MnS$_{6}$F$_{2}$ [C2/m], ferromagnetic by BEEF-vdW => total magnetic moment per atom 0.56 μ_B/atom
inverse Heusler Fe2CoSi [F-43m] by PBEsol => total magnetic moment per atom 1.22 μ_B/atom [experiment: saturation moment per atom 1.248 μB (inverse Heusler Xa (Hg2CuTi type))]
Zr$_{3}$S$_{2}$Te$_{4}$ [P3m1] by HSE06+D3(BJ) (remark: doubtful: it includes the strain energy of another functional's geometry) => formation enthalpy -1.28 eV per atom
Ga$_{3}$PdSr$_{2}$ [P$\bar{6}$m2] by BEEF-vdW => volume per atom 26.2 Å³ per atom